Relaxed structures from a DFT study of interstitial Ag in ZrSiO4 (I41/amd)

They can include metastable forms and reference structures, such as a clean host or a free molecule. Learned potentials proposed many of the starting structures, and made any amorphous part.

A periodic cell (AgO64Si16Zr16, charge -4, atomic moments summing to 0.8 μB), relaxed in r2SCAN with forces of up to 0.22 eV/Å left:
97
Lattice="6.6226 -6.6226 5.988 6.6226 6.6226 5.988 -6.6226 -6.6226 5.988" pbc="T T T"
Ag 1.648 0.27 1.497
O 1.207 -1.92 2.714
O -1.23 -1.678 2.689
Zr 3.276 1.674 3.633
Si 0 -1.739 3.756
O 3.252 -2.821 4.104
O 3.302 -0.411 4.124
O 0.026 -0.496 4.796
O -0.03 -2.93 4.864
Si 3.291 -1.637 5.202
Zr 0.126 -5.021 5.297
O 4.523 -4.551 5.384
O -2.014 -5.005 5.562
O -4.373 -4.757 5.566
O 2.26 -5.067 5.681
O 2.082 1.62 5.653
O 4.544 1.571 5.774
O 2.081 -1.701 6.294
O 4.511 -1.633 6.276
Si 3.645 -5.085 6.721
Zr 6.618 -1.675 6.721
Si 3.274 1.602 6.749
Si -3.123 -5.041 6.802
Zr -0.015 -1.716 6.75
Zr 6.554 4.908 6.756
O 5.309 -5.813 7.041
O 0.195 -6.243 7.121
O -0.122 -3.817 7.176
O 6.533 -3.666 7.205
O 6.681 0.387 7.182
O 6.645 2.817 7.165
O 3.1 -6.243 7.839
O 3.417 -3.818 7.786
O -3.238 -3.666 7.757
O 3.242 0.374 7.818
O 3.264 2.833 7.815
O -2.013 -5.813 7.92
Zr -3.258 -8.34 8.202
Zr 3.297 -8.29 8.234
Si -0.349 -5.085 8.24
Si 6.418 -5.038 8.162
Zr 3.309 -1.719 8.209
Si 6.642 1.61 8.244
O -1.165 -8.351 8.645
O 1.247 -8.329 8.673
O 1.213 -1.701 8.668
O 7.827 -1.668 8.668
O -1.216 -1.634 8.684
O 5.38 -1.633 8.653
O 1.036 -5.068 9.279
O 5.403 1.613 9.263
O 7.847 1.629 9.338
O 5.308 -5.005 9.401
O 7.664 -4.752 9.399
O -1.228 -4.551 9.576
Si 0.028 -8.299 9.732
Zr 3.171 -5.021 9.664
Si 6.598 -1.674 9.723
Zr 9.958 1.69 9.718
Si 0.003 -1.637 9.76
Zr 3.326 1.643 9.763
O 3.383 -9.475 10.119
O 3.327 -2.928 10.095
O 9.856 -2.867 10.136
O 3.287 -7.07 10.171
O 3.267 -0.496 10.166
O 9.97 -0.437 10.177
O 0.061 -9.492 10.812
O -0.052 -7.06 10.773
O 6.533 -2.852 10.83
O -0.009 -0.409 10.836
O 6.631 -0.447 10.778
O 0.041 -2.821 10.857
Si 3.319 -8.297 11.226
Zr 6.588 -4.98 11.19
Zr -0.04 -4.932 11.229
Si 3.294 -1.74 11.206
Si 9.889 -1.675 11.217
Zr 0.02 -11.572 11.329
O 2.07 -4.994 11.612
O 4.513 -5.008 11.686
O 2.088 -1.93 12.245
O 2.09 -8.291 12.281
O 4.538 -8.258 12.295
O 4.525 -1.676 12.272
O 8.671 -1.708 12.276
O 11.082 -1.728 12.305
Si 3.275 -5.012 12.706
Zr 6.62 -1.667 12.715
O 6.676 -6.248 13.133
O 6.656 -3.787 13.135
O 3.235 -6.236 13.767
O 3.272 -3.805 13.785
Zr 3.3 -8.295 14.226
Si 6.643 -5.019 14.2
O 5.374 -5.049 15.176
O 7.835 -5.002 15.297

A periodic cell (AgO64Si16Zr16, charge +1), relaxed in r2SCAN with forces of up to 0.16 eV/Å left:
97
Lattice="6.6226 -6.6226 5.988 6.6226 6.6226 5.988 -6.6226 -6.6226 5.988" pbc="T T T"
O -1.217 -1.669 2.689
O 1.229 -1.698 2.686
Si 0.01 -1.711 3.745
Zr 3.347 1.655 3.734
O 3.336 -2.878 4.151
O 3.335 -0.448 4.173
O -0.014 -2.908 4.828
O 0.048 -0.497 4.82
Zr 0.004 -4.969 5.236
Si 3.328 -1.674 5.244
O -4.532 -4.965 5.685
O -2.087 -4.974 5.674
O 2.101 -4.952 5.679
O 4.539 -4.958 5.666
O 2.158 1.623 5.65
O 4.569 1.668 5.662
O 2.102 -1.683 6.309
O 4.54 -1.672 6.327
Si -3.307 -4.966 6.745
Si 3.327 -4.956 6.743
Zr 6.632 -1.666 6.737
Si 3.364 1.654 6.739
Zr 0 -1.68 6.756
Zr 6.596 4.962 6.754
O 0.038 -6.168 7.169
O 6.586 -6.192 7.181
O 6.631 -3.75 7.186
O -0.003 -3.745 7.168
O 6.635 0.427 7.166
O 6.632 2.866 7.167
O -3.325 -6.168 7.845
O 3.326 -6.184 7.815
O 3.334 -3.757 7.843
O -3.298 -3.747 7.818
O 3.346 0.435 7.792
O 3.324 2.878 7.801
Zr 3.33 -8.288 8.248
Si 0.009 -4.952 8.241
Zr 3.302 -1.643 8.223
Si 6.634 1.646 8.241
Zr -3.329 -8.251 8.251
Si 6.617 -4.974 8.251
O -1.203 -8.294 8.617
O 1.208 -1.665 8.645
O 7.86 -1.636 8.626
O 1.228 -8.266 8.672
O -1.223 -1.651 8.665
O 5.402 -1.68 8.728
O -1.209 -4.972 9.303
O 1.228 -4.966 9.306
O 7.863 -5.034 9.303
O 5.409 1.637 9.307
O 7.848 1.667 9.32
O 5.419 -4.953 9.365
Si -0.011 -8.287 9.732
Zr 3.277 -5.03 9.708
Si -0.001 -1.658 9.734
Si 6.684 -1.647 9.726
Zr 9.943 1.643 9.746
Zr 3.319 1.698 9.723
O 3.277 -7.086 10.123
O 3.199 -0.353 10.092
O 3.331 -9.497 10.16
O 9.929 -2.883 10.172
O 3.149 -2.782 10.171
O 9.947 -0.442 10.185
O -0.013 -9.506 10.801
O -0.019 -7.063 10.798
O -0.001 -2.878 10.805
O 6.862 -2.888 10.78
O 0.007 -0.438 10.806
O 6.668 -0.447 10.82
Zr 0.007 -11.597 11.235
Si 3.314 -8.28 11.232
Zr 6.78 -5.114 11.218
Zr 0.004 -4.968 11.229
Si 9.954 -1.662 11.239
Si 3.16 -1.484 11.213
O 2.092 -4.99 11.639
Ag 4.866 -3.303 11.609
O 4.508 -5.384 11.716
O 2.09 -8.286 12.289
O 4.535 -8.266 12.302
O 11.165 -1.673 12.313
O 2.029 -1.596 12.341
O 8.755 -1.629 12.339
O 4.435 -1.314 12.281
Si 3.258 -5.093 12.757
Zr 6.737 -1.576 12.766
O 6.716 -6.201 13.157
O 6.703 -3.751 13.15
O 3.344 -3.786 13.746
O 3.202 -6.236 13.878
Zr 3.32 -8.303 14.234
Si 6.657 -4.976 14.227
O 5.409 -4.995 15.266
O 7.856 -4.946 15.314

A periodic cell (AgO64Si16Zr16, charge +1), relaxed in r2SCAN with forces of up to 0.18 eV/Å left:
97
Lattice="6.6226 -6.6226 5.988 6.6226 6.6226 5.988 -6.6226 -6.6226 5.988" pbc="T T T"
Ag 1.647 0.102 1.493
O 1.217 -1.817 2.677
O -1.23 -1.723 2.658
Si -0.017 -1.705 3.742
Zr 3.346 1.675 3.759
O 3.28 -0.458 4.107
O 3.344 -2.893 4.172
O -0.01 -2.893 4.836
O -0.011 -0.443 4.764
Zr 0.028 -4.978 5.223
Si 3.3 -1.649 5.227
O -2.03 -4.852 5.583
O 4.499 -4.943 5.624
O 2.085 1.631 5.636
O 2.085 -4.986 5.658
O -4.47 -4.919 5.686
O 4.515 1.627 5.658
O 2.079 -1.657 6.293
O 4.524 -1.627 6.292
Si 3.303 -4.973 6.73
Si -3.168 -4.863 6.702
Zr -0.008 -1.663 6.738
Zr 6.617 -1.649 6.726
Si 3.288 1.636 6.73
Zr 6.495 4.822 6.701
O 6.582 -3.717 7.136
O 6.634 0.409 7.148
O 6.579 2.817 7.131
O -0.015 -6.193 7.159
O 6.216 -6.118 7.194
O -0.003 -3.748 7.172
O 3.31 -6.193 7.801
O -2.92 -6.118 7.767
O -3.287 -3.718 7.827
O 3.299 -3.749 7.789
O 3.288 0.424 7.811
O 3.288 2.863 7.794
Zr 3.293 -8.283 8.24
Si -0.008 -4.973 8.231
Zr 3.301 -1.666 8.224
Si 6.617 1.615 8.226
Zr -3.202 -8.425 8.258
Si 6.462 -4.863 8.259
O -1.188 -8.322 8.659
O 1.23 -8.276 8.651
O 1.216 -1.656 8.668
O 5.391 -1.666 8.655
O 7.832 -1.663 8.657
O -1.229 -1.628 8.669
O 1.21 -4.986 9.303
O -1.204 -4.944 9.335
O 7.765 -4.918 9.276
O 5.397 1.622 9.278
O 7.841 1.654 9.288
O 5.325 -4.853 9.378
Si 0.029 -8.293 9.73
Zr 3.269 -4.977 9.738
Si 6.611 -1.663 9.728
Si -0.005 -1.649 9.734
Zr 9.924 1.623 9.738
Zr 3.313 1.653 9.711
O 3.293 -9.497 10.137
O 3.304 -2.892 10.126
O 3.311 -7.063 10.153
O 9.905 -2.888 10.156
O 3.306 -0.442 10.198
O 9.918 -0.448 10.161
O 0.012 -9.511 10.792
O 0 -7.07 10.788
O -0.049 -2.893 10.789
O 6.624 -2.875 10.812
O 6.605 -0.441 10.797
O 0.015 -0.458 10.854
Zr -0.052 -11.571 11.204
Si 3.306 -8.286 11.222
Zr -0.006 -4.997 11.21
Zr 6.6 -4.972 11.239
Si 3.311 -1.704 11.22
Si 9.888 -1.671 11.22
O 2.075 -4.968 11.662
O 4.519 -4.999 11.671
O 2.085 -8.287 12.292
O 4.527 -8.29 12.294
O 2.078 -1.818 12.286
O 4.526 -1.722 12.303
O 8.687 -1.654 12.298
O 11.105 -1.701 12.291
Si 3.3 -5.008 12.724
Zr 6.625 -1.661 12.71
O 6.629 -6.198 13.139
O 6.63 -3.759 13.155
O 3.282 -6.214 13.8
O 3.338 -3.807 13.82
Zr 3.302 -8.268 14.221
Si 6.628 -4.986 14.219
O 5.403 -4.995 15.292
O 7.831 -4.991 15.313

A periodic cell (AgO64Si16Zr16, atomic moments summing to 0.8 μB), relaxed in r2SCAN with forces of up to 0.21 eV/Å left:
97
Lattice="6.6226 -6.6226 5.988 6.6226 6.6226 5.988 -6.6226 -6.6226 5.988" pbc="T T T"
Ag 1.555 0.019 2.171
O -1.223 -1.669 2.673
O 1.199 -2.141 2.778
Si -0.024 -1.764 3.765
Zr 3.383 1.698 3.758
O 3.405 -2.891 4.189
O 3.342 -0.42 4.167
O 0.051 -0.453 4.743
O -0.121 -2.898 4.908
Zr 0.001 -4.974 5.242
Si 3.329 -1.648 5.231
O -2.08 -4.866 5.591
O 4.495 -4.948 5.625
O 2.094 1.649 5.628
O -4.527 -5.007 5.735
O 2.073 -4.958 5.663
O 4.522 1.658 5.666
O 2.091 -1.672 6.285
O 4.534 -1.619 6.319
Si 3.298 -4.964 6.725
Si -3.226 -4.929 6.72
Zr 0.003 -1.656 6.745
Zr 6.627 -1.601 6.72
Si 3.291 1.652 6.731
Zr 6.594 4.9 6.736
O 6.531 -3.634 7.114
O 6.574 2.834 7.115
O -0.008 -6.173 7.162
O 6.297 -6.025 7.159
O -0.006 -3.735 7.195
O 6.635 0.439 7.162
O 3.298 -6.18 7.801
O -2.921 -6.143 7.754
O -3.305 -3.736 7.82
O 3.305 -3.741 7.788
O 3.291 0.435 7.804
O 3.288 2.874 7.798
Zr -3.204 -8.404 8.225
Zr 3.321 -8.273 8.225
Si -0.004 -4.963 8.239
Si 6.434 -4.772 8.231
Zr 3.317 -1.658 8.227
Si 6.618 1.656 8.231
O -1.147 -8.274 8.639
O 1.263 -8.251 8.655
O -1.214 -1.628 8.672
O 1.226 -1.632 8.657
O 5.401 -1.643 8.668
O 7.843 -1.644 8.664
O 1.216 -4.98 9.304
O 7.728 -4.725 9.281
O 7.827 1.643 9.312
O 5.391 1.657 9.28
O -1.192 -4.919 9.351
O 5.312 -4.856 9.363
Si 0.048 -8.265 9.723
Zr 3.265 -4.973 9.735
Si 0.013 -1.632 9.738
Si 6.623 -1.646 9.735
Zr 9.922 1.648 9.734
Zr 3.309 1.651 9.724
O 3.3 -9.498 10.149
O 3.307 -2.886 10.121
O 3.325 -7.06 10.158
O 9.948 -2.868 10.163
O 3.33 -0.44 10.176
O 9.929 -0.432 10.159
O 0.031 -9.487 10.78
O 0.015 -7.044 10.793
O 0.008 -2.875 10.783
O 6.622 -2.855 10.823
O 0.022 -0.431 10.835
O 6.614 -0.427 10.805
Zr -0.033 -11.566 11.22
Si 3.317 -8.282 11.226
Zr 0.003 -4.958 11.231
Zr 6.604 -4.95 11.229
Si 3.324 -1.691 11.218
Si 9.928 -1.645 11.23
O 2.087 -4.987 11.652
O 4.527 -5.004 11.671
O 2.094 -8.285 12.294
O 4.529 -8.265 12.309
O 2.108 -1.77 12.275
O 4.562 -1.738 12.27
O 8.708 -1.651 12.292
O 11.139 -1.658 12.301
Si 3.303 -5.021 12.725
Zr 6.635 -1.648 12.721
O 6.634 -6.184 13.132
O 6.642 -3.756 13.149
O 3.286 -6.231 13.797
O 3.316 -3.832 13.814
Zr 3.309 -8.278 14.227
Si 6.633 -4.976 14.22
O 5.409 -4.987 15.287
O 7.842 -4.975 15.306

A periodic cell (AgO64Si16Zr16, atomic moments summing to 0.8 μB), relaxed in r2SCAN with forces of up to 0.17 eV/Å left:
97
Lattice="6.6226 -6.6226 5.988 6.6226 6.6226 5.988 -6.6226 -6.6226 5.988" pbc="T T T"
O -1.166 -1.706 2.614
O 1.248 -1.66 2.665
Si 0.022 -1.671 3.725
Zr 3.336 1.642 3.737
O 3.34 -2.893 4.188
O 3.332 -0.457 4.163
O 0.014 -2.895 4.78
O 0.02 -0.457 4.803
Zr 0.017 -4.975 5.225
Si 3.33 -1.669 5.243
O -4.512 -4.985 5.67
O -2.074 -4.992 5.652
O 2.106 -4.973 5.673
O 4.547 -5.028 5.666
O 2.084 1.635 5.658
O 4.501 1.647 5.654
O 2.103 -1.665 6.301
O 4.519 -1.701 6.353
Si -3.286 -4.981 6.733
Si 3.329 -4.995 6.742
Zr 0.044 -1.657 6.734
Zr 6.596 -1.694 6.742
Si 3.296 1.64 6.728
Zr 6.649 4.961 6.732
O -0.05 -3.739 7.086
O 6.683 0.424 7.117
O 0.037 -6.189 7.2
O 6.654 -6.203 7.164
O 6.654 -3.763 7.165
O 6.593 2.876 7.182
O -3.27 -6.199 7.806
O 3.299 -6.201 7.838
O -3.294 -3.763 7.81
O 3.397 -3.745 7.778
O 3.315 0.419 7.792
O 3.32 2.861 7.79
Zr -3.316 -8.285 8.221
Zr 3.38 -8.316 8.212
Si 6.679 -4.982 8.229
Si 0.013 -4.905 8.207
Zr 3.325 -1.661 8.221
Si 6.65 1.626 8.219
O -1.252 -8.405 8.574
O 1.237 -1.653 8.646
O 7.865 -1.662 8.633
O 1.186 -8.356 8.689
O -1.203 -1.641 8.674
O 5.434 -1.639 8.652
O 1.244 -4.658 9.214
O 5.478 -4.975 9.308
O 7.896 -4.99 9.294
O -1.201 -4.942 9.291
O 5.425 1.594 9.286
O 7.87 1.645 9.29
Si -0.118 -8.418 9.703
Zr 3.419 -4.847 9.712
Si 6.658 -1.658 9.722
Si 0.024 -1.631 9.722
Zr 3.327 1.618 9.71
Zr 9.959 1.649 9.728
O 3.352 -9.577 10.137
O 3.365 -2.809 10.115
O 3.307 -0.42 10.148
O 9.934 -0.444 10.142
O 3.735 -7.201 10.155
O 9.942 -2.881 10.155
Ag 1.67 -6.663 10.45
O -0.003 -9.583 10.809
O -0.388 -7.209 10.789
O 6.656 -2.881 10.788
O -0.008 -2.812 10.827
O 0.045 -0.422 10.797
O 6.664 -0.446 10.804
Zr 0.023 -11.631 11.23
Si 3.466 -8.408 11.241
Zr 6.642 -4.983 11.222
Zr -0.064 -4.847 11.235
Si 9.94 -1.658 11.222
Si 3.329 -1.629 11.222
O 4.563 -4.943 11.657
O 2.123 -4.663 11.711
O 2.163 -8.348 12.254
O 2.115 -1.65 12.298
O 8.734 -1.66 12.312
O 4.556 -1.641 12.27
O 11.165 -1.643 12.291
O 4.602 -8.398 12.367
Si 3.344 -4.907 12.733
Zr 6.635 -1.667 12.711
O 6.631 -6.199 13.139
O 6.653 -3.764 13.134
O 3.308 -6.188 13.741
O 3.392 -3.74 13.854
Zr 3.341 -8.286 14.22
Si 6.64 -4.981 14.212
O 5.423 -4.993 15.287
O 7.863 -4.984 15.279

A periodic cell (AgO64Si16Zr16, charge +1), relaxed in r2SCAN with forces of up to 0.23 eV/Å left:
97
Lattice="6.6226 -6.6226 5.988 6.6226 6.6226 5.988 -6.6226 -6.6226 5.988" pbc="T T T"
O 1.224 -1.779 2.677
O -1.223 -1.706 2.664
Si -0.008 -1.681 3.746
Zr 3.353 1.697 3.761
O 3.292 -0.435 4.112
O 3.347 -2.868 4.176
O 0.006 -2.872 4.837
O -0.007 -0.421 4.77
Zr 0.038 -4.955 5.223
Si 3.308 -1.626 5.232
O 4.507 -4.917 5.627
O -2.017 -4.827 5.588
O 2.093 1.65 5.64
O 2.095 -4.967 5.661
O -4.455 -4.878 5.686
O 4.522 1.654 5.661
O 2.088 -1.631 6.299
O 4.532 -1.609 6.297
Si 3.313 -4.951 6.734
Si -3.153 -4.831 6.707
Zr 0 -1.643 6.737
Zr 6.626 -1.628 6.733
Si 3.296 1.659 6.734
Zr 6.5 4.839 6.709
O 6.595 -3.702 7.139
O 6.591 2.836 7.135
O -0.007 -6.171 7.162
O 6.217 -6.105 7.202
O 0.008 -3.727 7.176
O 6.638 0.428 7.153
Ag -4.966 -6.495 7.421
O 3.322 -6.17 7.805
O -2.917 -6.09 7.772
O -3.274 -3.689 7.834
O 3.304 -3.728 7.794
O 3.301 0.446 7.814
O 3.291 2.885 7.798
Zr 3.302 -8.263 8.245
Si 0.002 -4.952 8.235
Zr 3.311 -1.644 8.229
Si 6.626 1.634 8.23
Zr -3.2 -8.399 8.263
Si 6.474 -4.851 8.264
O -1.182 -8.301 8.663
O 1.237 -8.252 8.656
O -1.219 -1.606 8.674
O 1.223 -1.633 8.671
O 5.4 -1.649 8.659
O 7.84 -1.641 8.661
O 1.22 -4.967 9.308
O -1.195 -4.923 9.339
O 7.778 -4.913 9.275
O 5.406 1.647 9.282
O 7.852 1.67 9.291
O 5.336 -4.831 9.382
Si 0.036 -8.271 9.733
Zr 3.28 -4.953 9.745
Si 0.003 -1.627 9.74
Si 6.619 -1.643 9.732
Zr 9.931 1.65 9.739
Zr 3.323 1.678 9.714
O 3.302 -9.473 10.14
O 3.314 -2.87 10.127
O 3.322 -7.039 10.157
O 9.906 -2.864 10.16
O 3.313 -0.419 10.205
O 9.929 -0.424 10.166
O 0.019 -9.489 10.797
O 0.005 -7.05 10.793
O -0.042 -2.872 10.792
O 6.636 -2.855 10.816
O 6.612 -0.419 10.8
O 0.023 -0.436 10.86
Zr -0.044 -11.548 11.206
Si 3.316 -8.262 11.226
Zr 0.002 -4.977 11.216
Zr 6.609 -4.951 11.242
Si 3.321 -1.684 11.223
Si 9.894 -1.648 11.224
O 4.528 -4.969 11.676
O 2.083 -4.949 11.666
O 2.093 -8.262 12.295
O 4.536 -8.268 12.299
O 2.086 -1.805 12.286
O 4.532 -1.697 12.308
O 11.111 -1.683 12.295
O 8.694 -1.625 12.303
Si 3.309 -4.982 12.728
Zr 6.63 -1.641 12.714
O 6.634 -6.176 13.143
O 6.642 -3.737 13.16
O 3.296 -6.189 13.803
O 3.342 -3.781 13.825
Zr 3.31 -8.242 14.224
Si 6.637 -4.964 14.224
O 5.411 -4.97 15.296
O 7.839 -4.972 15.318

A periodic cell (AgO64Si16Zr16, atomic moments summing to 0.8 μB), relaxed in r2SCAN with forces of up to 0.13 eV/Å left:
97
Lattice="6.6226 -6.6226 5.988 6.6226 6.6226 5.988 -6.6226 -6.6226 5.988" pbc="T T T"
O 1.311 -1.683 2.644
O -1.062 -2.076 2.663
Si 0.147 -1.807 3.749
Zr 3.355 1.642 3.741
O 3.339 -2.884 4.152
O 3.341 -0.446 4.164
O 0.085 -0.506 4.767
O 0.135 -2.942 4.877
Zr 0.01 -5.006 5.229
Si 3.333 -1.669 5.23
O -4.509 -4.988 5.643
O -2.073 -4.959 5.648
O 2.091 -4.919 5.586
O 4.538 -4.995 5.697
O 2.111 1.633 5.662
O 4.553 1.635 5.662
O 2.115 -1.656 6.307
O 4.552 -1.685 6.302
Si -3.292 -4.974 6.72
Si 3.258 -4.965 6.707
Zr 0.017 -1.672 6.731
Zr 6.633 -1.643 6.719
Si 3.332 1.611 6.725
Zr 6.666 4.91 6.712
O 0.001 -6.194 7.144
O 6.756 -3.708 7.073
O 6.633 0.417 7.149
O 6.682 2.829 7.1
O 6.693 -6.145 7.184
O -0.006 -3.755 7.169
O 3.019 -6.186 7.729
O -3.284 -6.199 7.785
O -3.284 -3.759 7.798
O 3.29 -3.746 7.784
O 3.342 0.397 7.793
O 3.324 2.814 7.802
Zr 3.203 -8.371 8.21
Zr -3.265 -8.287 8.205
Si -0.02 -4.981 8.219
Si 6.761 -4.845 8.199
Zr 3.332 -1.667 8.219
Si 6.644 1.642 8.211
O -1.229 -8.267 8.646
O 1.163 -8.319 8.612
O -1.205 -1.65 8.638
O 5.43 -1.669 8.649
O 1.233 -1.651 8.652
O 7.867 -1.671 8.672
Ag 5.016 -6.641 8.999
O -1.231 -4.999 9.291
O 7.927 -4.965 9.305
O 1.162 -4.948 9.323
O 5.553 -4.571 9.284
O 5.429 1.646 9.288
O 7.868 1.648 9.266
Si -0.017 -8.286 9.719
Zr 3.201 -4.893 9.729
Si 0.009 -1.653 9.717
Si 6.644 -1.666 9.727
Zr 3.331 1.648 9.717
Zr 9.947 1.65 9.707
O 3.324 -2.833 10.134
O 3.343 -0.417 10.144
O 3.294 -9.519 10.153
O 3.002 -7.078 10.213
O 9.998 -2.883 10.155
O 9.953 -0.44 10.153
O -0.005 -9.512 10.768
O 0.001 -7.072 10.794
O -0.008 -2.875 10.789
O 6.683 -2.854 10.837
O 0.008 -0.445 10.806
O 6.633 -0.44 10.788
Zr 0.017 -11.593 11.206
Si 3.255 -8.301 11.231
Zr 0.011 -4.982 11.214
Zr 6.664 -4.933 11.229
Si 9.97 -1.66 11.225
Si 3.333 -1.631 11.211
O 4.55 -5.017 11.602
O 2.096 -4.925 11.663
O 4.539 -8.269 12.237
O 2.112 -1.652 12.273
O 4.555 -1.655 12.275
O 8.72 -1.714 12.262
O 11.173 -1.628 12.324
O 2.09 -8.353 12.354
Si 3.346 -4.983 12.7
Zr 6.634 -1.662 12.709
O 6.631 -6.199 13.12
O 6.617 -3.768 13.136
O 3.327 -6.204 13.771
O 3.376 -3.761 13.771
Zr 3.325 -8.292 14.214
Si 6.632 -4.992 14.207
O 5.418 -4.995 15.287
O 7.855 -4.993 15.273
